First-principles data

## Sr2ZrSnO6 [P4/m, No. 83]
rigid-ion Morse (force field) results
VRH shear modulus G: 94.99 GPa
E_VRH: 236.8 GPa
C11: 250.6 GPa
C12: 98.24 GPa
C13: 89.92 GPa
C33: 356.0 GPa

## cubic Sc2O3 [Ia-3]
PBE results
m_e*: 1.14 m_e

## N2OCl [R-3m, No. 166]
SevenNet-l3i5 (machine-learned potential) results
remark: doubtful: it includes the strain energy of another functional's geometry
E_f: 1.9 eV atom⁻¹

## LaLuTa2O8 [C2]
PBE results
directionally averaged hole effective mass (harmonic mean): 1.971 m_e

## AgAl [Cmmm, No. 65]
r²SCAN results
lattice parameter along the a axis: 2.884 Å
b-axis lattice constant: 5.046 Å
lattice constant c: 4.601 Å
volumetric mass density: 6.688 g/cm3
average nearest-neighbor distance ⟨d_NN⟩: 2.715 Å
shortest Ag–neighbor distance in the first coordination shell: 2.715 Å

## tungsten ditelluride (WTe2), sheet
HSEsol results
E_vac − E_CBM: 3.4 eV

## tungsten disulfide (WS2), sheet, +1.5% in-plane biaxial strain
PBEsol results
average nearest-neighbor distance ⟨d_NN⟩: 2.409 Å
geometric thickness (center to center of the outermost atoms): 3.103 Å
shortest W–neighbor distance in the first coordination shell: 2.409 Å
maximum distance from W to its first-shell neighbors: 2.409 Å

## chalcopyrite copper aluminum diselenide
PBE results
volume: 23 Å³ per atom
lab value: volume 21.54 Å³/atom (diffraction)